First-principles data

With r2SCAN meta-GGA, we obtain for La4Ni8AgAuSb6 (space group I-42m) an enthalpy of formation of -0.70 eV per atom.
Calculations on Ca5Ga2P4 (space group Cmce) (at 8 GPa) with DFT-LDA yield a computed E_gap of 0.00 eV.
With DFT (PBEsol), we obtain for B2 CuZn (+0.75% biaxial strain in the (111) plane) (remark: without LO-TO splitting) a highest optical phonon frequency at Γ of 215 1/cm.
When RbFeCl3 (P63/mmc) is measured, the ordered moment is 2 μB (for Fe, 1.6 K, neutron powder diffraction). Calculations on RbFeCl3 (space group Pm-3m) with DFT (PBEsol) yield a maximum local spin moment of 3.221 μ_B.
Calculations on CsCl-type FeSi with DFT-LDA (remark: doubtful: the k-mesh, or the interpolation on it, may be too coarse) yield a DOS within ~0.2 eV of E_F of 0.358 states/eV per atom and a Fermi velocity averaged over the Fermi surface of 1.755 10⁵ m/s.
With r2SCAN meta-GGA, we obtain for RbMoO3Cl (space group P21/m) (on the lattice of RbUO3Cl) an average nearest-neighbor distance of 2.164 Å and an average Mo-site bond length (2 nearest neighbors) of 1.720 Å.
With HSE06 hybrid DFT, we obtain for Au8Zn2Al (space group C2/m) (-1% biaxial strain in the (100) plane) a computed E_gap of 0.00 eV.
Calculations on CdScPdNi (space group P-43m) with r2SCAN meta-GGA yield a D_calc of 8.177 g/cm^3, an average nearest-neighbor distance of 2.747 Å and an a of 6.399 Å.